Simulation summary

PBE+D3(BJ) predicts that a sheet of WTe2 (space group Pmn21) (1 layer) has an electron work function of 4.35 eV. When WTe2 (Pmn21) is measured, the work function is 4.9 eV ((001) face, laser ARPES).